| Compound | Space group | System | Method | Aggregate compressional wave velocity V$_P$ [km s⁻¹] | S-wave velocity of the polycrystalline material [km s⁻¹] | Debye characteristic temperature from elastic data [K] | experiment |
|---|---|---|---|---|---|---|---|
| boron monoarsenide (BAs) | Fm$\bar{3}$m, #225 | - | GFN1-xTB (tight binding) | 6.608 | 3.644 | 535.8 | BAs (F-43m): Debye temperature = 668 K (single crystal, calorimetric, low-temperature heat capacity) |
| AlF3 | Pm-3m | - | PET-OMAD-S (machine-learned potential) | 8.750 | 5.030 | 730.6 | - |
| Cs2NaScF6 | Fm-3m | - | CHGNet 0.3.0 (machine-learned potential) | 3.310 | 1.730 | 219.1 | - |
| Os1 Pb1 | P2$_1$3, #198 | - | DFT-PBEsol | 3.371 | 1.333 | 169.7 | - |
| Co3 Ni1 | Pm$\bar{3}$m, #221 | - | MEAM (force field) | 6.204 | 3.328 | 497.5 | - |
| NaTl3 | Pm-3m | - | MACE-MPA-0 (machine-learned potential) | 1.769 | 0.769 | 83.70 | - |
| ReMn2Si | Fm-3m | - | PET-OMat-S (machine-learned potential) | 5.851 | 2.755 | 404.2 | - |
| rock-salt tungsten monocarbide | - | - | PET-MAD-S 1.6 (machine-learned potential) | 5.664 | 2.821 | 432.6 | WC (P-6m2): longitudinal speed of sound = 7.18 km/s (ceramic, 98.5% dense, sound velocity measurement), transverse speed of sound = 3980 m/s, Debye temperature = 453 K |
| bct elemental tin | I4/mmm, #139 | Immm starting geometry | DFT (r2SCAN) | 3.016 | 1.264 | 141.5 | Sn (I41/amd): longitudinal speed of sound = 3.32 km/s (293 K, isotropic solid), transverse speed of sound = 1670 m/s, or 1.67 km/s (298 K, rolled); Sn (phase not stated): Debye temperature = 195 K (calorimetric, low temperature) |
| PbTe | Fm-3m | at 4 GPa | DFT-PBE | 3.327 | 1.847 | 192.3 | PbTe (Fm-3m) at ambient pressure: transverse speed of sound = 1559 m/s, or 1.559 km/s; PbTe (NaCl type, Fm-3m) at ambient pressure: longitudinal speed of sound = 2900 m/s; PbTe (cubic, Fm-3m) at ambient pressure: Debye temperature = 125 K (single crystal) |
| CsCl-type caesium iodide | Pm$\bar{3}$m, #221 | - | SevenNet-0 (machine-learned potential) | 1.917 | 1.004 | 89.65 | longitudinal speed of sound = 2.225 km/s (CsCl type, 286 K, Hill average of single-crystal elastic constants, ultrasonic pulse), transverse speed of sound = 1.276 km/s (CsCl type, 286 K, Hill average of single-crystal elastic constants, ultrasonic pulse), Debye temperature = 101 K (CsCl type, 298 K, diffraction, X-ray Debye-Waller factors) |
| cubic antiperovskite Ca$_3$NP | - | - | MACE-MPA-0 (machine-learned potential) | 7.191 | 4.315 | 512.6 | - |